We ran hybrid DFT (HSE06) on Rb on the Sr site in tetragonal SrHfO3 (space group I4/mcm, tetragonal) (site fraction 1/8) (remark: doubtful: it includes the strain energy of another functional's geometry) and found that its substitution energy is 5.7 eV.

When Al on the Rh site in MnRh2S4 (space group I41/amd, tetragonal) (site fraction 1/8) is calculated with BEEF-vdW, the cell spin magnetic moment is 0.001 μB and the maximum spin magnetic moment on a single atom is 4.059 μB.

When Ag on the Hg site (site 2 of 4) in BeHg2Te3 (space group P3m1, trigonal) (doped with 6.25% silver) is calculated with WC (remark: doubtful), the cell spin magnetic moment is 0.449 μB and the maximum spin magnetic moment on a single atom is 0.030 μB.

We ran vdW-DF2 on the (11-20) facet of HfNbWC3 (space group P3m1, trigonal) (9.5-Å-thick slab) and found that its density of states N(E) averaged over approximately E_F ± 0.2 eV is 0.418 states/eV per atom.

When Ba3FeBi2O9 (space group P-3m1, trigonal) is calculated with DFT (r2SCAN), the density of states N(E) averaged over approximately E_F ± 0.4 eV is 0.087 states/eV per atom, the spin polarization near E_F is -23.60 % and the maximum spin magnetic moment on a single atom is 3.872 μB.

We ran r²SCAN+SOC on the (001) facet of Ra2AuO3 (space group Immm, orthorhombic) (13.4-Å-thick slab) and found that its density of states N(E) averaged over approximately E_F ± 0.2 eV is 0.070 states/eV per atom.

When a 2D sheet of GaAlSe3 (space group Cmc21, orthorhombic) (2 monolayers) is calculated with HSE06+D3, the calculated energy gap is 2.9 eV.

When a neutral I antisite on the Cu site in Cu2ZnI4 (space group I-42m, tetragonal) (35-atom supercell) is calculated with HISS, the calculated maximum bandgap in the neighbourhood of the Fermi energy is 2.497 eV and the calculated E_gap (HOMO-LUMO) is 2.497 eV. As measured, Cu2ZnI4 (I-42m) has a band gap of 3.1 eV (film, optical absorption).

When the (110) facet of WRu2Ga (space group P4/mmm, tetragonal) (6.3-Å-thick slab) is calculated with hybrid DFT (HSE06), the density of states N(E) averaged over approximately E_F ± 0.2 eV is 0.621 states/eV per atom.

When Sn on the Ta site in 1:2 ordered perovskite Ba3CoTa2O9 (site fraction 1/4) is calculated with DFT (r2SCAN) (remark: doubtful: two programs disagree under PBEsol), the cell spin magnetic moment is 7 μB.

When a neutral S monovacancy (3-fold site) in Tl2ZrS3 (space group P21/m, monoclinic) (24-atom supercell, elemental reference states) is calculated with r²SCAN-L (remark: doubtful: it includes the strain energy of another functional's geometry), the formation enthalpy is 3.7 eV.

We ran hybrid DFT (HSE06) on a neutral Se antisite on the S site (site 3 of 7) in Cd7HgS7Se (space group R3m, rhombohedral) (48-atom supercell, elemental reference states) (remark: doubtful: it includes the strain energy of another functional's geometry) and found that its formation enthalpy is 0.1 eV.

We ran hybrid DFT (HSE06) on V5S4 (space group I4/m) and found that its density of states N(E) averaged over approximately E_F ± 0.4 eV is 0.409 states/eV per atom.

When a 2D sheet of ZrI2 is calculated with r²SCAN+D3(BJ)-ATM, the electron affinity is 3.8 eV.

When the (11-20) facet of V2CS (space group R-3m, rhombohedral) (9.1-Å-thick slab) is calculated with DFT (r2SCAN), the density of states N(E) averaged over approximately E_F ± 0.2 eV is 0.738 states/eV per atom.

We ran DFT-PBEsol on Zr on the Sc site (next to 9 Ag and 1 Au) in Sc2AuAg3 (space group P4mm, tetragonal) (site fraction 1/8) and found that its density of states N(E) averaged over approximately E_F ± 0.4 eV is 0.396 states/eV per atom.

We ran hybrid DFT (HSE06) on I on the Se site (site 3 of 4) in NbWS2Se2 (space group P3m1, trigonal) (site fraction 1/16) (remark: doubtful: the cells may differ in a second way, such as a distortion that only some of them made, so their differences needn't come from the stated change) and found that its density of states N(E) averaged over approximately E_F ± 0.4 eV is 0.238 states/eV per atom.

When the (100) surface of KNa2P (space group Pmmn) (9.8 Å film) is calculated with r²SCAN+rVV10, the ionization potential is 3.2 eV.

We ran PBEsol+DMFT on L12 FePd3 (space group Pm-3m) and found that its largest local d moment surviving at long times in the paramagnet is 2.987 μB and its largest equal-time local magnetic moment of any d shell is 3.097 μB.

We ran DFT-PBEsol on the (010) facet of Ag5Cu4 (space group Fmm2, orthorhombic) (17.6-Å-thick slab) and found that its surface formation energy is 1.2 J m-2.

When RuRhAl12 (space group Amm2, orthorhombic) is calculated with hybrid DFT (HSE06), the density of states N(E) averaged over approximately E_F ± 0.4 eV is 0.250 states/eV per atom.

When the (100) surface of In8Sn3 (space group C2/m) (10.2 Å film) is calculated with GAM, the E_vac − E_F is 3.7 eV.

When Ni on the Co site in LaCoC2 (space group Cc, monoclinic) (site fraction 1/8) is calculated with MACE-MPA-0 (machine-learned potential), the substitution energy is 0.0 eV.

When TaNbZn6 (space group P4/mmm, tetragonal) is calculated with PBEsol+DMFT, the largest local d moment surviving at long times in the paramagnet is 0.137 μB, the largest equal-time local magnetic moment of any d shell is 1.768 μB and the quasiparticle mass enhancement is 1.064.